compound, symmetry, case, theory, remark, result, experimental value
cubic TaRuLaNaO₆, F4̄3m, -, DFT-PBEsol, -, crystal density 7.394 g/cc; average nearest-neighbour interatomic distance 2.125 Å; a 7.857 Å; mean bond length between the Ru site and its 6 nearest neighbours 1.968 Å, -
orthorhombic Cs₂SiP₂, Ibam, -0.5% axial strain in the [010] direction, DFT-PBEsol, -, V/N 32 Å³/atom, unstrained Cs2SiP2 (Ibam): volume = 32.66 Å³/atom (diffraction)
orthorhombic V₂Nb₃N₅, Amm2, -, PET-OMat-S (machine-learned potential), -, V/N 10 Å³/atom, -
monoclinic Al₄NiPtIr₂, Pm, -, DFT-PBEsol, -, E_form -0.8 eV/atom, -
Pt4SSe4Te3, Cm, "+3.6% biaxial strain in the (001) plane, other dimensions held", PBE+D3(BJ), -, calculated energy band gap 0.0 eV, -
orthorhombic Mo₃WS₈, Pmm2, -1% isotropic strain within the (010) plane, HSE06@PBE, -, calculated energy band gap 1.4 eV, -
tetragonal HfAl₂SrO₆, P4/mmm, P = 10 GPa, DFT-PBEsol, -, relative volume change -4.298 %, -
fluorite CdF₂, -, -2% isotropic strain within the (111) plane, DFT-PBE, without LO-TO splitting, highest Γ-point phonon frequency 293 1/cm, "unstrained CdF2 (Fm-3m): highest zone-centre phonon = 315 cm⁻¹ (300 K, Raman scattering)"
wurtzite InP, P63mc, -, PBE0, -, calculated lowest direct band-gap energy E_dir 1.918 eV, "InP (P63mc): band gap = 1.42 eV (nanostructure, 300 K, photoluminescence)"
rhombohedral TaLi₇O₆, R3, -, DFT-PBEsol, -, V/N 9 Å³/atom, -
tetragonal Al₃RhIr₂, P4/mmm, -, DFT-r2SCAN, -, V/N 13 Å³/atom, -
monoclinic Cu₆Na₃K₃As₄, Cm, -, DFT-PBE, doubtful: it includes the strain energy of another functional's geometry, E_form -0.3 eV/atom, -
orthorhombic VTa₂Si₆, C222, -3% isotropic strain within the (001) plane, DFT-PBE, -, V/N 13 Å³/atom, -
tetragonal InScN₂, P4/mmm, +0.5% axial strain in the [110] direction, LAK, doubtful, hole effective mass (harmonic mean over directions) 0.628 m₀, -
orthorhombic WCoP, Pnma, +1.5% isotropic strain within the (001) plane, DFT-PBE, -, calculated energy band gap 0.0 eV, -
rhombohedral FeIrSr₃O₆, R3̄c, -, PBE+U, -, a 9.673 Å; cell parameter along the c axis 11.27 Å, -
monoclinic SnPbSTe, C2/m, -, DFT (LDA), -, V/N 27 Å³/atom, -
AlBAs2, I212121, -1% uniaxial strain along [001], LAK, -, conduction-band effective mass 0.38 m₀, -
rhombohedral AlInO₃, R3̄c, -, DFT-PBEsol, -, lowest zone-center optical phonon frequency (negative if imaginary) -139.0 1/cm; average electronic part of the relative permittivity 4.537; n∞ (orientational average) 2.130; ne − no -0.031, -
orthorhombic Mo₆BC₃, Amm2, -, DFT-PBEsol, -, E_form 0.0 eV/atom, -
Pd2In3Al, Cmmm, -, DFT-PBEsol, -, E_form -0.4 eV/atom, -
rhombohedral ZnCd₃S₂Se₂, R3m, +1.5% isotropic strain within the (112̄0) plane, DFT-PBEsol, -, strain along the (112̄0) plane normal -1.468 %, -
tetragonal Al₈Mn₄Lu, I4/mmm, P = 2 GPa, DFT-r2SCAN, -, DOS within ~0.4 eV of EF 0.538 states/eV per atom, -
KAg2Cl3, Immm, -, DFT-r2SCAN, -, lowest zone-center optical phonon frequency (negative if imaginary) -48.69 1/cm; average electronic part of the relative permittivity 3.524; n∞ (orientational average) 1.877, -
orthorhombic Nb₂Hf₃Ti₂C₇, Imm2, +0.75% isotropic strain within the (001) plane, DFT-PBEsol, -, DOS within ~0.4 eV of EF 0.246 states/eV per atom; E(ε) − E(0) 2.271 meV/atom; half-trace of the in-plane stress tensor (compression negative) 4.440 GPa, -
WC-type MoC, -, -1% axial strain in the [0001] direction, DFT (LDA), -, V/N 10 Å³/atom, -
RbHgCl3, Pm-3m, -, DFT-r2SCAN, -, crystal density 4.391 g/cc; average nearest-neighbour interatomic distance 2.866 Å; a 5.294 Å; mean bond length between the Rb site and its 12 nearest neighbours 3.744 Å, a = 5.219 Å (cubic)
Cu6Sn5, C2/c, +3% biaxial strain in the (001) plane, MACE-MPA-0 (machine-learned potential), -, E(ε) − E(0) 10.50 meV/atom; half-trace of the in-plane stress tensor (compression negative) 2.899 GPa, -
tetragonal Mn₂NaK₂F₇, I4/mmm, -, DFT-r2SCAN, -, total magnetic moment per atom 0.0 μB per atom, -
trigonal Cr₄TiZr, P3̄m1, -, DFT-PBE, -, E_form 0.0 eV/atom, -
Cu, -, -, optB88-vdW, -, K0 139 GPa, "bulk modulus = 140 GPa (293 K, soft)"
monoclinic AlCl₃, C2/m, -, GW (G0W0@PBE), -, calculated energy band gap 7.9 eV, -